Computed values

Ag1 Ba4 Cu3 Mg4 in I4mm, no. 107; r2SCAN; cell volume per atom 30.7 Å^3/atom
Be4CdS5 in I-4m2; r2SCAN (remark: doubtful); electron effective mass 0.44 m₀
Al6 Co1 La1 in P4/mmm, no. 123; PBEsol; resistivity ρ at 300 K 18.9 μΩ cm
Ag5 Sr1 in P6/mmm, no. 191, +1.5% (11-20) biaxial strain; optB88-vdW; near-Fermi-level density of states (DOS, window half-width ≈ 0.2 eV) 0.398 states/eV per atom; strain energy E_s 2.709 meV/atom; mean in-plane stress (negative in compression) 1.414 GPa
K3 La3 S3 Se1 Te2 in Cm, no. 8; MACE-MPA-0 (machine-learned potential); enthalpy of formation -1.76 eV/atom
HfAuAl in F-43m; LAK; calculated smallest direct gap 1.195 eV
Nb5 Ni1 in P4/mmm, no. 123; HSE06; cell volume per atom 16.6 Å^3/atom; vs experiment: Nb5 Ni1 (Fd-3m): volume 16.44 Å³/atom (diffraction)
As1 Ga5 In1 Sb5 in P3m1, no. 156; PET-OMat-S+D3(BJ) (machine-learned potential); B_0 49 GPa
Cl2 F1 La1 in C2/c, no. 15; SevenNet-0 (machine-learned potential) (remark: without LO-TO splitting); highest optical phonon frequency at Γ 409 cm⁻¹
Nb4 Si4 Ta1 Ti3 in C2/m, no. 12; PET-OMat-S (machine-learned potential) (remark: doubtful: the cell and its end members may not have kept one structure); mixing energy relative to NbTiSi and NbTaSi in the I4/mmm structure -9.575 meV/atom
Au3 Cu5 in Cmmm, no. 65, +2.4% (001) biaxial strain; r2SCAN (remark: without LO-TO splitting); highest optical phonon frequency at Γ 203 cm⁻¹
AgBO2 in C2/c; HSE06+D3 (remark: without LO-TO splitting); highest optical phonon frequency at Γ 1271 cm⁻¹
BaSI in Immm; PBEsol; static relative permittivity 7.4
Ge4 Si2 Ta3 in C222, no. 21; r2SCAN; near-Fermi-level density of states (DOS, window half-width ≈ 0.2 eV) 0.326 states/eV per atom
AgHg2TlSe2S2 in Cm; r2SCAN; mass density 7.050 g/cm³; mean NN distance 2.568 angstrom; unit-cell edge length a 15.77 angstrom; length of lattice vector b 4.301 angstrom; lattice constant c 7.340 angstrom; lattice angle β of the conventional cell 117.7 °
Nb1 Pd2 Ta1 in P4/mmm, no. 123; PBEsol+DMFT; calculated bandgap 0.00 eV
Au1 Ca1 La1 Zn1 in F-43m, no. 216; PBEsol; near-Fermi-level density of states (DOS, window half-width ≈ 0.2 eV) 0.685 states/eV per atom; Fermi-surface average of v_F 4.195 10⁵ m/s; isotropic shear modulus μ (Hill approximation) 24.79 GPa; E_Hill 65.18 GPa; C11 85.75 GPa; C12 45.07 GPa
ZrRhCoAl in F-43m; PET-OMat-S (machine-learned potential) (remark: not the ground state); isotropic shear modulus μ (Hill approximation) 55.84 GPa; E_Hill 150.4 GPa; C11 214.3 GPa; C12 138.4 GPa; C44 72.34 GPa; Poisson's ratio (Hill) 0.347
Cu1 In1 S1 Te1 in I212121, no. 24; PBEsol; B_0 61 GPa
Bi1 S3 Sc1 in P21/m, no. 11; mTASK; electron effective mass 0.96 m₀
MgSc2O4 in Cmce; r2SCAN; calculated smallest direct gap 4.030 eV
Ba2 Sn1 Zn1 in Fm-3m, no. 225; PBEsol; enthalpy of formation -0.44 eV/atom
Ga5Sb3N6As2 in P3m1, on the lattice of Ga5Al3N6As2; r2SCAN-L; near-Fermi-level density of states (DOS, window half-width ≈ 0.4 eV) 0.175 states/eV per atom
Ag1 F8 La1 Mg2 in I4/mmm, no. 139; PBEsol (remark: without LO-TO splitting); highest optical phonon frequency at Γ 454 cm⁻¹